Calculated properties

hybrid DFT (HSE06) gives barium samarium palladium oxide (BaSm2PdO5) in P4/mbm (remark: 4f levels left out) a calculated least direct gap of 4.13 eV.

hybrid DFT (HSE06) gives γ-antimony trioxide a calculated least direct gap of 3.72 eV. As measured, Sb2O3 (Pccn) has a band gap of 3.32 eV (powder, UV-Vis diffuse reflectance).

DFT (r2SCAN) predicts that a (015)-oriented surface of AsCsIn2Sb in I4mm has a surface energy of 0.26 J/m².

r²SCAN+rVV10 predicts that cadmium polonide in F-43m has a density of 7.08 g/cm³, an energy above competing phases of -179 meV/atom, a cohesive energy of 2.19 eV/atom and a states at Fermi level of 0.00 per eV per atom. Experiment gives CdPo (F-43m) a density of 7.2 g/cm³ (sphalerite).

r²SCAN+rVV10 predicts that As4PdS2Se6Tl2 in P-1 has a magnetic moment of 0.00 μB per atom.

Boltzmann equation in r²SCAN+U predicts that F5Fe4O3 in Cmcm (remark: without scattering by spins) has a ratio of the best direction's lattice thermal conductivity to the worst's at 300 K by the Boltzmann equation in r2SCAN+U of 1.41, a lattice thermal conductivity in its worst direction at 300 K by the Boltzmann equation in r2SCAN+U of 5.86 W/(m K) and a mean lattice thermal conductivity in r2SCAN+U at 300 K of 6.88 W/(m K).

r²SCAN+U gives manganese chromium oxide (Mn2CrO6) in P42/mnm a magnetic moment of 0.00 μB per atom.

DFT (r2SCAN) predicts that radium strontium copper oxide (RaSrCu4O8) in Cmmm (temperature: 300) has a lattice thermal conductivity along c at 300 K by the Boltzmann equation in r2SCAN of 2.51 W/(m K).